HSE06 predicts that CaBeO2 (I-42d) has a calculated least direct gap of 6.74 eV. r2SCAN predicts that orthorhombic BaYGe (Pnma) has a largest atomic moment of 0.24 μB, a magnetisation of 0.12 T and a size of the spin polarisation at Fermi level of 53 %. r²SCAN+rVV10 gives Si9C9F (P-3m1) a formation energy of -0.49 eV per atom. r2SCAN gives rhombohedral NaZr3O2N2 (R-3m) a formation energy of -2.35 eV per atom. a learned potential, on a structure that the potential relaxed and DFT didn't gives orthorhombic NaVO3 (sodium metavanadate) (Pnma) a volume by a learned potential, on a structure that it relaxed and DFT didn't of 13.58 Å³ per atom, a formation energy by a learned potential, on a structure that it relaxed and DFT didn't of -2.330 eV per atom and an energy above rivals by a learned potential, on a structure that it relaxed and DFT didn't of 76 meV per atom. Experimentally, it has a volume of 13.85 Å³/atom (diffraction). Experimentally, NaVO3 (C2/c) has a formation enthalpy of -1150 kJ/mol. r2SCAN predicts that orthorhombic Co2GaB2 (Immm) has a mean surface energy of the equilibrium shape of 1.58 J/m² and an elongation of the equilibrium shape of 1.06. r2SCAN gives monoclinic PdO2 (palladium dioxide) (C2/m) a net magnetic moment of 0.00 μB per atom. r²SCAN+U gives HgMoO4 (P-1) a bulk modulus of 65 GPa. HSE06 gives hexagonal In3B7N10 (P-6) a calculated band gap of 0.67 eV. r2SCAN gives cubic HfPdAuIn (F-43m) a density of 13.55 g/cm³, an energy above competing phases of 68 meV/atom, a cohesive energy of 4.66 eV/atom and a states at Fermi level of 0.39 per eV per atom. HSE06 gives monoclinic PtGe2O6 (P21/c) a calculated band gap of 3.28 eV. r2SCAN gives orthorhombic InAlBr4 (Pnna) a calculated band gap of 4.01 eV. HSE06 predicts that Ho21Ga40Sb2 (P-1) (remark: 4f moments left out) has a net magnetic moment of 0.00 μB per atom. r²SCAN+rVV10 predicts that Li7Ni8CuBi8 (Fm-3m) has a formation energy of -0.23 eV per atom. HSE06 gives PtSbSiS4Br3 (P-1) a calculated band gap of 2.17 eV. r2SCAN gives Ti5Nb4Pt6B18 (R-3m) a density of 9.70 g/cm³, an energy above competing phases of 62 meV/atom and a cohesive energy of 6.69 eV/atom. the RPA on two polymorphs (on r²SCAN's orbitals) predicts that orthorhombic TiO2 (titanium dioxide) (Pbcn) has an energy above the other structure by the RPA of 34 meV per atom. r2SCAN predicts that YPd2Sb (I4/mmm) has a net magnetic moment of 0.00 μB per atom. r²SCAN+U gives trigonal Mg6V2O9 (P-31m) a shear modulus of 119 GPa and a Young's modulus of 287 GPa. r2SCAN gives AgPd7O12 (P2/m) a shear modulus of 55 GPa and a Young's modulus of 150 GPa. r²SCAN, against HSE06's band edges gives Li on Be's site in BeO (R3m) a dopant acceptor level above the valence-band top of 1.83 eV and a defect's deepest level, from the nearer band edge of 1.83 eV. r²SCAN+rVV10 gives CsTbBr4 (P-1) a density of 4.89 g/cm³ and an energy above competing phases of 32 meV/atom. HSE06+D3 gives trigonal Rb2WSb6O18(IO3)2 (P-3m1) a calculated band gap of 4.02 eV. r2SCAN predicts that a neutral Mg vacancy in Mg11V10O21 (P-3m1) (Mg-rich) has a formation energy of 1.15 eV.